In the lab, In4(P2S6)3 (P21/c) shows a volume of 22.39 Å³/atom (diffraction). According to r2SCAN+rVV10, In4(P2S6)3 (P21/c) has a volume per atom of 22.5 Å³/atom.
According to r²SCAN, monoclinic Ni5Ru2 (C2/c) (remark: the magnetic order is undecided) has a largest local moment of 0.66 Bohr magnetons, a saturation magnetization of 0.58 T, a magnitude of the spin polarisation P at the Fermi energy of 24 % and a magnetic energy difference ΔE = E_other − E_FM (lowest-energy other order) of 1 meV per magnetic atom.